Calculated properties

| Formula | Symmetry | System | Functional | Remark | Result | experiment |
|---|---|---|---|---|---|---|
| La2CsCAs | P4mm | - | PBE | - | N(E) within ~0.2 eV of E_F 0.302 states/eV per atom | - |
| AlInO3 | R32 | +1.5% [1-100] uniaxial strain | PBEsol | - | average volume per atom 10.6 Å³ per atom | - |
| Sn2CuAu | P-6m2 | - | PET-OMat-S (machine-learned potential) | - | B_0 71 GPa | - |
| zinc-blende CdS | F-43m | - | r2SCAN+D4 | - | average volume per atom 25.1 Å³ per atom | volume = 24.81 Å³/atom (diffraction) |
| Sn3Ge4C | P3m1 | - | GFN1-xTB (tight binding) | - | average volume per atom 23.4 Å³ per atom | - |
| ordered Mg0.5Zn0.5Se | R3m | - | RPBE | - | m_e* 0.13 m0 | - |
| zinc telluride | F-43m | - | PET-MAD-S 1.6 (machine-learned potential) | - | B_0 47 GPa | bulk modulus = 50.9 GPa |
| Al2YLaO6 | P4/mmm | - | LDA | - | enthalpy of formation -3.66 eV atom⁻¹ | - |
| ordered WSe1.5S0.5 | Cm | - | GFN1-xTB (tight binding) | doubtful | m_e* 0.70 m0 | - |
| Pd3Co2Fe2 | I4mm | - | PET-OMat-S (machine-learned potential) | - | polycrystalline shear modulus in the Voigt-Reuss-Hill approximation 61.66 GPa; E_Hill 164.0 GPa; second-order elastic constant C11 240.0 GPa; second-order elastic constant C12 87.39 GPa; second-order elastic constant C13 144.5 GPa; second-order elastic constant C33 216.4 GPa | - |
| ZrCu2Hg | Fm-3m | - | LDA | doubtful: it includes the strain energy of another functional's geometry | enthalpy of formation -0.19 eV atom⁻¹ | - |
| ordered In0.5Ga0.5S | P3m1 | - | MACE-MPA-0+D3(BJ) (machine-learned potential) | without LO-TO splitting | ω_max(Γ) 323 cm^-1 | - |
| W3NbS8 | Pmm2 | - | GFN1-xTB (tight binding) | - | average volume per atom 16.9 Å³ per atom | - |
| ordered In0.75Ga0.25N | Pm | +2% (001) biaxial strain | PBEsol+D3(BJ) | - | average volume per atom 14.7 Å³ per atom | - |
| TaGaAs2I2 | Pm | under an applied pressure of 1 GPa | TASK | - | calculated E_g 0.18 eV | - |
| Ni3CoGe2Si2 | Pm | - | MACE-MPA-0 (machine-learned potential) | - | polycrystalline shear modulus in the Voigt-Reuss-Hill approximation 68.12 GPa; E_Hill 178.4 GPa; Voigt-Reuss-Hill Poisson ratio ν_VRH 0.310; longitudinal acoustic velocity (polycrystalline average) 5.890 km/s; shear sound speed (polycrystalline) 3.092 km/s; θ_D^el 441.1 K | - |